First-principles data

Compound & Symmetry & System & measured & Method & Remark & Result \\
\hline
rhombohedral Nb-Ag-Co-Ni compound NbAgCo₃Ni & R3m & - & - & r2SCAN & doubtful & volume per atom 12.8 Å^3/atom \\
FeSi-type RuSi & P2₁3 & (001) plane strained biaxially by +2.25%, remaining dimensions unchanged & - & r2SCAN & - & strain energy per atom 18.15 meV atom⁻¹; half-trace of the in-plane stress tensor (compression negative) 9.558 GPa \\
triclinic CaMgTl₂BrCl₅ & P1 & - & - & HSE06 & - & computed band gap 4.68 eV \\
orthorhombic Zn-La compound ZnLa₂ & Cmcm & - & - & r2SCAN & - & ΔEf -0.22 eV atom⁻¹ \\
Na4BrF3 & Pm-3m & - & - & SCAN+rVV10 & - & ΔEf -2.50 eV atom⁻¹ \\
tetragonal Sc₄SiSe₃ & I4/mmm & - & - & HSE06 & - & D(E) averaged from about 0.2 eV below to about 0.2 eV above EF 0.317 states/eV per atom \\
Hf5Al2 & C2/m & at 6 GPa & - & r2SCAN & - & volume per atom 19.2 Å^3/atom \\
tetragonal sodium tungsten oxide (Na₂WO₄) & I-42m & - & - & HSE06 & - & lowest q = 0 optical phonon frequency ν_opt (minus sign if imaginary) 121.9 cm⁻¹ \\
half-Heusler TaPtGa & - & - & - & PBEsol & - & electron band mass 0.19 m0 \\
CaAl2As2 & R-3m & - & - & r²SCAN+D4 & - & electron band mass 0.34 m0 \\
CuAgZnGeS4 & I-4 & - & - & r2SCAN & - & lowest q = 0 optical phonon frequency ν_opt (minus sign if imaginary) 57.84 cm⁻¹ \\
InGaS2Se & Cm & - & - & vdW-DF-C09 & - & electron band mass 0.18 m0 \\
hexagonal Pt-Rh compound PtRh & P-6m2 & - & - & HISS & without LO-TO splitting & highest Γ-point phonon frequency 207 cm⁻¹ \\
tetragonal SnPb₂CGe₂ & I-4m2 & shear strain of +1.8% between the [001] and [110] directions & - & MACE-MPA-0 (machine-learned potential) & - & lowest q = 0 optical phonon frequency ν_opt (minus sign if imaginary) 47.79 cm⁻¹ \\
MgZnO2 & P3m1 & +4.5% uniaxial strain along [0001], other dimensions held & MgZnO2 (alloy, P63mc): band gap 4.5 eV (film) & M06-2X & - & computed band gap 6.55 eV \\
orthorhombic Ag-Pt compound AgPt₃ & Pmmm & - & - & r²SCAN-L & - & ΔEf 0.01 eV atom⁻¹ \\
Zr2Fe2Sn & Cmmm & - & - & PBEsol & - & D(E) averaged from about 0.2 eV below to about 0.2 eV above EF 0.952 states/eV per atom; spin polarization P close to the Fermi level -2.76 %; Hill-averaged shear modulus GH 48.67 GPa; Hill-averaged Young's modulus 129.8 GPa; maximum site-projected spin moment 0.934 Bohr magnetons; Hill-averaged Poisson ratio 0.333 \\
orthorhombic Ca-Al-In compound Ca₂Al₂In & Immm & keeping the Ca₂Zn₂In lattice & - & HSE06 & - & computed band gap 0.00 eV \\
hexagonal nickel molybdenum phosphide (NiMoP₂) & P6₃/mmc & - & - & LDA & - & ΔEf -0.70 eV atom⁻¹ \\
hexagonal titanium palladium phosphide (TiPdP) & P-62m & keeping the ScPdP lattice & - & HSE06 & - & D(E) averaged from about 0.2 eV below to about 0.2 eV above EF 0.541 states/eV per atom \\
tetragonal sodium lithium sulfide (NaLiS) & P4₂/mmc & - & - & PBEsol & - & computed band gap 3.00 eV \\
hexagonal indium sulfide (InS) & P-6m2 & keeping the InSe lattice & unstrained InS (β, orthorhombic): smallest direct gap 2.58 eV & HSE06+D3(BJ) & - & computed lowest direct band-gap energy E_dir 1.299 eV \\
rhombohedral CsKLuInCl₆ & R3 & - & - & PBEsol & - & ΔEf -1.92 eV atom⁻¹ \\
tetragonal Sc-Nb-Zn compound ScNb₂Zn & P4/mmm & - & - & PBEsol & - & ΔEf 0.01 eV atom⁻¹ \\
monoclinic Cs₃Bi₃Se₅S & Cm & - & - & r2SCAN & - & ΔEf -0.90 eV atom⁻¹ \\
HfZr2Au & P4/mmm & - & - & PBEsol & - & volume per atom 20.6 Å^3/atom \\
rhombohedral titanium gold carbide (Ti₂Au₂C) & R-3m & - & - & LAK & - & D(E) averaged from about 0.2 eV below to about 0.2 eV above EF 0.396 states/eV per atom \\
cubic double perovskite Sr₂AlNbO₆ & - & +4.5% strain along the [111] axis, no transverse cell relaxation & - & TASK & - & computed lowest direct band-gap energy E_dir 3.748 eV \\
Zn8SeTe7 & P3m1 & - & - & LDA & - & computed band gap 0.72 eV \\
tetragonal magnesium tin nitride (MgSnN₂) & I4₁/amd & - & - & PBEsol & - & bulk elastic modulus 163 GPa \\
triclinic LuMoO₄F & P-1 & - & - & HSE06 & - & lowest q = 0 optical phonon frequency ν_opt (minus sign if imaginary) 69.22 cm⁻¹ \\
Sc2Sn & I4/mmm & - & - & r2SCAN & - & bulk elastic modulus 67 GPa \\